Calculated properties

Formula; Symmetry; System; Theory; Remark; Result; experiment
MnCoPtNi; P4/mmm; -; PET-OMat-S (machine-learned potential); -; formation energy -0.13 eV/atom; -
Sb2Se2Te; -; sheet, two layers, parallel, Se over Te; PBE+D3(BJ); -; electron affinity 4.64 eV; -
2H-BaMnO3; P63/mmc; -; WC; not the ground state; largest spin moment on one atom 2.557 μB; ordered moment 1.31 μB (for Mn, 1.7 K, neutron powder diffraction)
CuAu-ordered InGaSb2; P-4m2; -; PBE; -; volume 33.2 Å³/atom; -
LaYCF; R3m; 1/1 superlattice; PBEsol; -; "density 6.231 g/cm³; mean distance to the nearest neighbour 2.492 Å; lattice constant a 3.605 Å; lattice constant c 18.38 Å; mean distance from La to its 6 nearest neighbours 2.696 Å; mean distance from Y to its 6 nearest neighbours 2.487 Å"; -
WSe₂ (tungsten diselenide); -; free-standing 2D crystal; PBE+D3(BJ); -; ionization energy 5.07 eV; -
antifluorite magnesium germanide; -; -; r2SCAN; -; volume 21.4 Å³/atom; -
Sb₂Se₃ (antimony triselenide); -; free-standing 2D crystal, bilayer, parallel stacking, Se above subsurface Se; PBE0@PBE; doubtful: the step to a band edge, which was taken from another method's bands, may not hold here; electron affinity 4.56 eV; -
Ti₄GaSn; P3̄m1; 2/2 superlattice; PBEsol; -; calculated band gap 0.00 eV; -
TiS₂ (titanium(IV) sulfide); -; free-standing 2D crystal; PBE+D3(BJ); -; work function 5.72 eV; -
PdPtAu₂; P6̄m2; 1/1 superlattice; AM05; -; density of states within about 0.4 eV of the Fermi level 0.614 states/eV per atom; -
ordered Be₄CuMg₀.₅Cd₀.₅; P4̄m2; 1/1 superlattice; SevenNet-0 (machine-learned potential); -; formation energy -0.01 eV/atom; -
ordered CdTe₀.₂₅S₀.₂₅Se₀.₅; P3m1; 1/1 superlattice; Stillinger-Weber (force field); -; bulk modulus 51 GPa; -
AgNi₂Sn; Pmm2; -; MACE-MPA-0 (machine-learned potential); -; volume 15.0 Å³/atom; -
HfTiSi2; Pmc21; 3 + 3 superlattice; PBEsol; -; density of states within about 0.4 eV of the Fermi level 0.351 states/eV per atom; -
ordered Zr₀.₅Ti₀.₅Br; -; free-standing 2D crystal, bilayer, 0° twist, Br atop Br; LDA; doubtful; work function 4.41 eV; -
WGe₂ (tungsten digermanide); I4/mmm; -; SevenNet-0 (machine-learned potential); -; "shear modulus (Hill average) 45.20 GPa; Young's modulus (Hill average) 124.3 GPa; elastic constant C11 199.5 GPa; elastic constant C12 147.9 GPa; elastic constant C13 127.2 GPa; elastic constant C33 303.3 GPa"; -
ordered Ta₀.₅Nb₀.₅Ga₃; Cmme; 2/2 superlattice; PBE; -; volume 16.1 Å³/atom; -
IrPtNi₂GeSi₃; Pm; 1/1 superlattice; PBEsol; -; "mean distance from Pt to its 10 nearest neighbours 2.622 Å; mean distance from Ir to its 10 nearest neighbours 2.610 Å"; -
ordered Zn₀.₅Cd₀.₅Te; P3m1; 4/4 superlattice; PBEsol; -; calculated band gap 0.56 eV; -
MoSeTe; -; free-standing 2D crystal, parallel bilayer, Te-on-Mo stacking; MACE-MPA-0+D3(BJ) (machine-learned potential); -; binding energy of the two layers 0.542 J/m²; -
Sc2V2AlGaAs2; Pm; 1 + 1 superlattice; PET-OMAD-S (machine-learned potential); -; "shear modulus (Hill average) 59.51 GPa; Young's modulus (Hill average) 152.2 GPa; highest zone-centre vibration of the computed cell 376.5 cm⁻¹"; -
ordered PbCdSeTe₀.₅S₀.₅; Pm; 1/1 superlattice; r2SCAN; -; volume 27.4 Å³/atom; -
K4BrClI2; Cm; 1 + 1 superlattice; RPBE+D3(BJ); -; hole mass (harmonic mean over directions) 1.099 m_e; -